{"compound": "Ba2CaBi2", "space_group": "Pnma, No. 62", "method": "G0W0 with spin-orbit coupling", "computed band gap [eV]": 0.63}
{"compound": "Li2LaY2Ga", "space_group": "P4/mmm", "method": "r2SCAN", "computed band gap [eV]": 0.00}
{"compound": "CsAuGe2Cl6", "space_group": "Pa-3", "system": "start: r²SCAN", "method": "GW (G0W0@r2SCAN)", "computed band gap [eV]": 5.38}
{"compound": "Ag2Cd3SiSe6", "space_group": "Cc, No. 9", "method": "HSE06", "computed band gap [eV]": 1.31}
{"compound": "CuAl4O8H3", "space_group": "R-3m, No. 166", "method": "r2SCAN", "computed band gap [eV]": 2.94}
{"compound": "LiYMgWN4", "space_group": "P21/c, No. 14", "method": "DD-r2SCANH with spin-orbit coupling", "computed band gap [eV]": 4.27}
{"compound": "Hf2TiO3", "space_group": "P-62m, No. 189", "method": "r2SCAN", "computed band gap [eV]": 0.00}
{"compound": "TlBa2F7", "space_group": "P21/c, No. 14", "method": "HSE06", "computed band gap [eV]": 5.69}
{"compound": "Ca2HgGe", "space_group": "Fm-3m, No. 225", "method": "HSE06", "computed band gap [eV]": 0.05}
{"compound": "vulcanite CuTe", "space_group": "Pmmn", "method": "r2SCAN+D4", "computed band gap [eV]": 0.00}
{"compound": "ReOsGaGe2", "space_group": "I4mm, No. 107", "method": "r2SCAN+rVV10", "computed band gap [eV]": 0.00}
{"compound": "Mg5Re2H12", "space_group": "R-3m, No. 166", "method": "HSE06", "computed band gap [eV]": 2.80}
{"compound": "CeBiNTe2", "space_group": "P4/nmm, No. 129", "method": "r2SCAN", "computed band gap [eV]": 0.50}
{"compound": "RbMn4O8", "space_group": "P21/m, No. 11", "method": "HSE06", "computed band gap [eV]": 2.11}
{"compound": "Ba3NiC6", "space_group": "P63/m", "method": "HSE06", "computed band gap [eV]": 1.30}
{"compound": "Lu4C3", "space_group": "I-43d, No. 220", "method": "HSE06", "computed band gap [eV]": 1.15}
{"compound": "CdAlSiAs3", "space_group": "P21, No. 4", "method": "HSEsol", "computed band gap [eV]": 1.90}
{"compound": "Li2TaNbO4", "space_group": "P-6m2, No. 187", "method": "HSE06", "computed band gap [eV]": 2.24}
{"compound": "Zr2Se3S3", "space_group": "Pm, No. 6", "method": "r2SCAN+rVV10", "computed band gap [eV]": 0.87}
{"compound": "ZrNiSn half-Heusler", "method": "HSE06", "computed band gap [eV]": 0.59, "experimental value": "band gap 0.46 eV (activation of high-temperature resistivity)"}
{"compound": "BaNiO3", "space_group": "Pnma, No. 62", "method": "HSE06", "computed band gap [eV]": 3.39}
{"compound": "Cu2GeO3", "space_group": "Ama2, No. 40", "method": "HSE06", "computed band gap [eV]": 2.43}
{"compound": "K2BaS2", "space_group": "P-3m1, No. 164", "method": "HSE06", "computed band gap [eV]": 3.66}
{"compound": "La6IrO12", "space_group": "R-3, No. 148", "method": "HSE06", "computed band gap [eV]": 2.27}